Computed values

At the HSE level, CaCu₂S₂ (P4₂/m, No. 84) shows a calculated band gap Eg of 1.8 eV.

At the r²SCAN level, monoclinic lithium metavanadate (C2/c, No. 15) shows a calculated band gap Eg of 3.4 eV. Experiment gives it a band gap of 3.1 eV (powder, 295 K, diffuse reflectance).

According to r2SCAN+rVV10, SrSnF₄ (P4/nmm, No. 129) has a calculated band gap Eg of 3.7 eV.

At the r²SCAN level, Y₂Pt₂Pb (P4/mbm, No. 127) shows a calculated band gap Eg of 0.0 eV.

According to HSE, β-K2SO4-type caesium tetrachlorozincate has a calculated band gap Eg of 6.1 eV.

At the GGA-PBE level, Pt₂Au (Fd-3m, No. 227) shows a calculated band gap Eg of 0.0 eV.

At the HSE level, Mg₂TiO₃ (P6₃/mmc, No. 194) shows a calculated band gap Eg of 1.9 eV.

According to DD-r2SCANH, NaOH (Cmc21) has a calculated band gap Eg of 8.3 eV.